crystal	symmetry	case	experimental value	method	result
BaAl₂ZrO₆	No. 14	-	-	HSE06@PBE	calculated direct band gap 5.770 eV
SO₂Cl₂	No. 43	under an applied pressure of 4 GPa	-	HSE06+D3	calculated direct band gap 5.927 eV
CuC2N3	Cmcm	+2.4% shear strain between [001] and [100]	-	HSE06+D3(BJ)	calculated direct band gap 3.605 eV; median energy of optical excitations 6.981 eV
In₅AlP₅Sb	No. 156	uniaxially strained by +1% along [11̄00]	-	HSE06	calculated direct band gap 0.325 eV
C₁₆H₈F₂N₂O₂	No. 14	-	C16H8F2N2O2 (P21/c): optical gap = 1.66 eV (film, 20 nm, UV-vis absorption)	PBEsol0	calculated direct band gap 2.380 eV
Rb₃ClBr₂	No. 164	-	-	HSEsol+SOC	calculated direct band gap 5.340 eV; Hill-averaged shear modulus G_H 7.61 GPa; Young's modulus E in the Hill approximation 19.53 GPa; C11 24.66 GPa; C12 8.41 GPa; C13 12.04 GPa
Sb₄Ta₂O₁₁	No. 2	-	-	HSE06	calculated direct band gap 3.773 eV
rhombohedral BiFeO₃	No. 161	+6.75% [11̄00]/[0001] shear strain	-	PBEsol	calculated direct band gap 0.840 eV
PbTi2SnO6	Fm-3m	-	-	WC	calculated direct band gap 1.248 eV
Mg₂PbZnTe₄	No. 6	same cell size and shape as Mg₂HgZnTe₄	-	AK13	calculated direct band gap 1.840 eV
Si2C3	C2/m	-1% uniaxial strain along [100]	-	PBEsol+D3(BJ)	calculated direct band gap 1.264 eV
Si₃As₄	No. 215	uniaxially strained by -4.5% along [111]	-	PBE0	calculated direct band gap 1.326 eV
AgPbTeF	P4/nmm	-	-	RS-DDH	calculated direct band gap 1.957 eV
KAgZn₂F₆	No. 123	-	-	HSE06	calculated direct band gap 4.982 eV
B₆As₅Sb	No. 8	+2% biaxial strain parallel to (001)	-	r2SCAN	calculated direct band gap 1.187 eV
Au₂As₂SeS	No. 7	-	-	HSE06+D3(BJ)	calculated direct band gap 1.135 eV
chalcopyrite CdSiAs₂	-	uniaxially strained by -1% along [001]	unstrained CdSiAs2 (chalcopyrite, I-42d): band gap = 1.6 eV (298 K)	TASK	calculated direct band gap 1.763 eV
Zn3Ga3Si2TaO14	P321	on the lattice of Zn3Al3Si2TaO14	-	AK13	calculated direct band gap 4.401 eV
Cd₃SiS₂F₆	No. 164	same cell size and shape as Hg₃SiS₂F₆	-	r²SCAN+D3(BJ)	calculated direct band gap 3.527 eV
Cd2HgS3	P3m1	-	-	PBEsol	calculated direct band gap 0.325 eV
S	No. 63	-	-	HSE06+D3	calculated direct band gap 2.057 eV; harmonic mean of the directional hole effective masses 1.396 m₀
CH3Cl3Sn	Pnma	-	-	HSE06+D3	calculated direct band gap 5.336 eV
B1 NaH	-	-	-	AM05	calculated direct band gap 4.533 eV
KAcFeH₆	No. 156	-	-	HSE06	calculated direct band gap 3.743 eV